Calculated properties

Crystal & Symmetry & System & Theory & Remark & Result & expt. \\
\hline
B₂AsP (210) & Pna2₁ & - & r2SCAN & - & surface energy per unit area 1.49 J/m^2 & - \\
ordered Cd₀.₇₅Zn₀.₂₅Te & I4̄2m & - & r2SCAN+rVV10 & - & V/N 32.8 Å^3/atom & - \\
Ga₇MnAg₈O₈SeS₇ & P1 & - & HSE06 & - & calculated bandgap energy 0.74 eV & - \\
ordered TlIn₀.₇₅Al₀.₂₅S₂ & Cc & carriers: holes & HSE06 with spin-orbit coupling where it matters, at 300 K & - & valence-band DOS effective mass md* from HSE06 0.52 mₑ & - \\
SnPt₃ & P6₃/mmc & - & r2SCAN & - & V/N 16.3 Å^3/atom & SnPt3 (Pm-3m): volume 16.00 Å³/atom (diffraction) \\
Al₂AgNaO₄ & Pc & - & HSE06 & - & calculated direct band gap 3.85 eV; calculated Eg^SOC 3.24 eV & - \\
GaRu₃Sc₄ & Im3̄m & - & r2SCAN & - & V/N 16.8 Å^3/atom & - \\
CoZnP₂S₆ (130) & P2₁ & - & r2SCAN+rVV10 & - & surface energy per unit area 0.36 J/m^2 & - \\
AlSiP & R3m & - & r2SCAN & - & electronic part of the relative permittivity at the r²SCAN level 9.04 & - \\
GaSbO4 & P21/c & - & r2SCAN & - & formation enthalpy -1.78 eV atom⁻¹ & - \\
icosahedral boron arsenide (B₆As) & - & - & r2SCAN & - & magnetization M 0.00 μB/atom & - \\
Ag₃KO₄ & Pm3̄n & - & r2SCAN & - & magnetization M 0.00 μB/atom & - \\
V₃FeN₄ & Cm & neutral N vacancy defect, N-rich conditions & r2SCAN & - & E_f 1.48 eV & - \\
SiTe₂ & P6₃mc & - & r2SCAN+D4 & - & magnetization M 0.00 μB/atom & - \\
In₄B₉N₁₃ & P3̄m1 & - & r2SCAN & - & magnetization M 0.00 μB/atom & - \\
CrAg₂S₂F & P3̄m1 & - & HSE06 & - & calculated bandgap energy 1.58 eV & - \\
SnK₄O (100) & F4̄3m & - & r2SCAN & - & surface energy per unit area 0.11 J/m^2 & - \\
NbKO₂ & P6₃/mmc & - & r2SCAN & - & rigidity modulus 88 GPa; modulus of elasticity 221 GPa & - \\
CoBa₂SbO₆ & C2/m & - & r2SCAN+U & - & largest atomic magnetic moment 2.99 μ_B; saturation magnetic polarisation Js 0.00 T; energy advantage of parallel spin alignment over the best alternative arrangement -23 meV per magnetic atom & - \\
Cu₈MgSc₃ & P3m1 & - & r2SCAN & −0.63 eV on another face & r2SCAN adsorption energy of Cl relative to that of OH -0.34 eV & - \\
BaAl4S7 & Pmn21 & (100) surface & RPBE & relaxed again to a volume 10% larger than its try's & N adsorption energy (RPBE) 1.87 eV & - \\
Ti12N & P-31m & - & r2SCAN & - & density 4.62 g/cc; decomposition energy (negative if stable) 16 meV atom⁻¹; cohesive energy 5.00 eV atom⁻¹; N(EF) 0.71 per eV per atom & - \\
Ta₃Y₈PbO₂₁ (130) & C2 & - & r2SCAN & - & surface energy per unit area 1.17 J/m^2 & - \\
Sn₇PbSr₈K₈HCl₃₈F & P1 & - & r2SCAN+rVV10 & - & incompressibility 28 GPa & - \\